Computed values

VCoSi (space group F-43m) | PBEsol | a-axis lattice constant 5.362 angstrom | density 5.945 g/cc | average nearest-neighbour interatomic distance 2.322 angstrom
ordered Mg0.5Zn0.5O (space group C2/m), +1.5% equibiaxial strain in (001) | PBEsol | mean atomic volume 9.7 Å³ per atom
RuO4 (space group C2/c), [001] axis strained uniaxially by +0.8% | r2SCAN+D3(BJ) | mean atomic volume 14.6 Å³ per atom
Cd4SbB3O10 (space group Cm), -3% equibiaxial strain in (010) | SCAN | calculated direct band gap 3.152 eV
SiC (space group P3m1) | PBE0 | calculated bandgap energy 3.43 eV [measured: SiC (4H, P63mc): band gap 3.26 eV (below 5 K)]
FeCoSi4 (space group R-3m), +2.4% equibiaxial strain in (0001) | PBEsol | density of states within about 0.2 eV of the Fermi energy 0.574 states/eV per atom | mean in-plane normal stress in the tension-positive convention 6.720 GPa
VPt2Se4Te2 (space group P-3m1), +2% equibiaxial strain in (0001) | r2SCAN+rVV10 | density of states within about 0.2 eV of the Fermi energy 0.496 states/eV per atom | spin polarization around the Fermi energy 66.47 % | highest spin magnetic moment among all atomic sites 1.895 μ_B
Sc2GaAlO6 (space group R3) | LDA | mean atomic volume 9.9 Å³ per atom
cinnabar HgTe (space group P3121), at 1 GPa | PW91 | mean atomic volume 29.1 Å³ per atom [measured: HgTe (F-43m) at ambient pressure: volume 33.70 Å³/atom (diffraction)]
luzonite-type In0.75Ga0.25As (space group P-43m), [110] axis strained uniaxially by -1.5% | LDA | mean atomic volume 25.9 Å³ per atom
HfNbZrTiO8 (space group I-4), +1.2% equibiaxial strain in (001) | PBE | highest spin magnetic moment among all atomic sites 0.411 μ_B | mean in-plane normal stress in the tension-positive convention 5.203 GPa
CrFeSb2 (space group P-3m1) | PBEsol | a-axis lattice constant 3.937 angstrom | unit-cell edge length c 5.280 angstrom | density 8.231 g/cc | average nearest-neighbour interatomic distance 2.588 angstrom
Co4Cu (space group Cm), [100] axis strained uniaxially by -2% | PBEsol | density of states within about 0.2 eV of the Fermi energy 0.977 states/eV per atom | spin polarization around the Fermi energy -65.38 % | highest spin magnetic moment among all atomic sites 1.551 μ_B | E_strained − E_unstrained 3.443 meV/atom | uniaxial stress σ (positive in tension) -5.269 GPa
NdPd2Si2 (space group I4/mmm) | r2SCAN | magnetic moment per atom 0.65 Bohr magnetons per atom
ordered Hg0.5Zn0.5S0.75Se0.25 (space group P3m1) | Stillinger-Weber (force field) | isotropic shear modulus μ (Hill approximation) 27.44 GPa | Young's modulus (Voigt–Reuss–Hill average) 73.64 GPa | elastic stiffness coefficient c11 114.8 GPa | elastic stiffness coefficient c12 59.00 GPa | elastic stiffness coefficient c13 56.58 GPa | elastic stiffness coefficient c33 124.7 GPa
W4SSe6Te (space group Cm), -2.25% biaxial strain in the (100) plane, other dimensions held | r2SCAN+D3(BJ) | average nearest-neighbour interatomic distance 2.501 angstrom | minimum first-shell distance around W 2.393 angstrom | longest W–X distance (X = first-shell neighbor) 2.694 angstrom
ZrNbTi2O8 (space group C222) | PBE | calculated bandgap energy 0.00 eV
K6PbNiO5 (space group P-1) | r2SCAN | magnetic moment per atom 0.15 Bohr magnetons per atom
ordered GeIn0.5Ga1.5S4 (space group C222), same cell size and shape as Ge2BiGa3S8 | PBE | average nearest-neighbour interatomic distance 2.481 angstrom | average of the 6 shortest interatomic distances from the In site 2.670 angstrom
Ga2AlAs3 (space group P3m1), -2.4% equibiaxial strain in (10-10), other strain components zero | HSE06 | calculated direct band gap 1.602 eV
ordered SnPtS3.5Se0.5 (space group Cm), [010] axis strained uniaxially by -3% | PBE | orientationally averaged effective hole mass (harmonic average) 0.651 mₑ | E_strained − E_unstrained 5.498 meV/atom | uniaxial stress σ (positive in tension) -2.506 GPa
Hf2TiSnS8, sheet, +1.5% uniaxial strain in its plane, at right angles to a shortest lattice vector | PBE | effective mass of electrons 0.36 mₑ
Zr3Ge3N8 (space group R3) | PET-OMAD-S (machine-learned potential) | min. optical phonon freq. at Γ (imag. as negative) 99.35 cm^-1
SnPbO3 (space group Amm2) | LDA | a-axis lattice constant 4.024 angstrom | cell length b 5.719 angstrom | unit-cell edge length c 5.763 angstrom | density 9.362 g/cc | average nearest-neighbour interatomic distance 2.077 angstrom | minimum first-shell distance around O 1.997 angstrom [measured: SnPbO3 (phase not stated): density 8.1 g/cm³]
AlBAs2 (space group Amm2) | PBE+D3(BJ) | mean atomic volume 20.8 Å³ per atom
ordered Sc0.5Ga0.5N (space group P3m1) | PBE | elastic stiffness coefficient c33 196.9 GPa | elastic stiffness coefficient c44 52.58 GPa | ν_H 0.323 | longitudinal wave velocity of the polycrystalline aggregate 7.066 km s⁻¹ | transverse acoustic velocity v_T in polycrystalline form 3.613 km s⁻¹ | Debye characteristic temperature from elastic data 509.5 K
WTiSe2Te2 (space group P3m1) | LDA (VWN) | density of states within about 0.2 eV of the Fermi energy 0.406 states/eV per atom
Fe5Co4Ni (space group P4/mmm) | MACE-MPA-0 (machine-learned potential) | min. optical phonon freq. at Γ (imag. as negative) 89.85 cm^-1
NbMoSe4 (space group P-6m2) | PBE+D3(BJ) | enthalpy of formation -0.75 eV/atom
pyrochlore Hg2Ni2OF6 | PBE+U | a-axis lattice constant 10.51 angstrom [measured: a = 10.326 Å (diffraction)]
SrPtAs (space group P63/mmc), [1-100] axis strained uniaxially by -3.6% | PET-OMat-S (machine-learned potential) (remark: without LO-TO splitting) | ω_max(Γ) 214 cm^-1
alpha-SnO (space group P4/nmm), -1.6% equibiaxial strain in (001) | PBE+D3(BJ) | a-axis lattice constant 3.776 angstrom | unit-cell edge length c 4.795 angstrom | density 6.542 g/cc | average nearest-neighbour interatomic distance 2.228 angstrom | minimum first-shell distance around O 2.228 angstrom | longest O–X distance (X = first-shell neighbor) 2.228 angstrom [measured: unstrained SnO (litharge type (B10), P4/nmm): a = 3.796 Å; unstrained SnO (tetragonal, P4/nmm): density 6.45 g/cm³ (298 K)]